We ran r²SCAN on Ba2HfZrO6 in P4/mmm and found that its cell volume per atom is 14.7 Å³ per atom.
When Zr$_5$Hf$_2$N$_7$ in R-3m (-0.75% biaxial strain in the (0001) plane) is calculated with PBE, the cell volume per atom is 11.9 Å³ per atom.
When antifluorite Li2S in Fm-3m is calculated with PBEsol, the cell volume per atom is 15.1 Å³ per atom. Measurements on Li2S (Fm-3m) find a volume of 15.62 Å³/atom (diffraction).
When CuCo in P3m1 is calculated with EAM (force field), the cell volume per atom is 11.5 Å³ per atom.